First-principles data

At the r2SCAN+D3(BJ) level, BAl3AsSb3 in R3m, rhombohedral shows a theoretical band gap of 0.00 eV.
According to PBE0@PBE, BaSrZr2O6 in P4/mmm (-4.5% biaxial strain in the (001) plane) has a theoretical band gap of 5.84 eV.
At the optB88-vdW level, Cu6WTa in P-6m2, hexagonal shows a theoretical band gap of 0.00 eV.
At the HSE06@PBE level, PbMg7Se6Te2 in Amm2, orthorhombic (-1.2% uniaxial strain along [001]) shows a theoretical band gap of 2.38 eV.
According to PBE+D3(BJ), ordered Hf0.5Ti0.5S2 in P2/m, monoclinic (+0.75% shear strain between [010] and [001]) (remark: doubtful: the gap is so narrow that the bands may be crossed or inverted) has a theoretical band gap of 0.09 eV.
At the MS2 level, ZnSnS2 in P4mm, tetragonal shows a theoretical band gap of 0.00 eV.
At the DFT (r2SCAN) level, K2CdZnAs2 in P-6m2 (remark: doubtful: so small a gap may close between the k-points) shows a theoretical band gap of 0.04 eV.
According to DFT (PBE), trigonal BaSi2 in P-3m1 (-4.5% biaxial strain in the (0001) plane, other dimensions held) has a theoretical band gap of 0.00 eV. When unstrained BaSi2 (orthorhombic, BaSi2 type, Pnma) is measured, the band gap is 1.3 eV (300 K, indirect; one of two listed values).
According to PBE+D3, AlB5As6 in P-62m, hexagonal has a theoretical band gap of 0.44 eV.
According to DFT (PBE), silver in Cmcm, orthorhombic has a theoretical band gap of 0.00 eV. As measured, Ag (Fm-3m) has a band gap of 0 eV (a metal, no gap).
At the hybrid DFT (HSE06) level, MgIn2SiO6 in P-6m2 shows a theoretical band gap of 1.49 eV.
At the HSE06@PBE level, ordered AlP0.5As0.25Sb0.25 in Pmm2, orthorhombic (at 3 GPa) shows a theoretical band gap of 1.06 eV.
According to revPBE, hexagonal Sb2Te in P-3m1 (-1% biaxial strain in the (0001) plane) has a theoretical band gap of 0.00 eV.
According to PBE+D3(BJ), ordered TaWSe3.5Te0.5 in P1, triclinic (+1.6% uniaxial strain along [001]) (remark: doubtful: it relaxed to a cell whose proportions differ from the given one's by over 8%) has a theoretical band gap of 0.00 eV.
According to GW (G0W0@LDA), AuCsTe in Pmma, orthorhombic has a theoretical band gap of 1.77 eV.
At the DFT (PBEsol) level, GaF3 in R-3c shows a theoretical band gap of 4.58 eV. When GaF3 (R-3c) is measured, the band gap is 9.8 eV.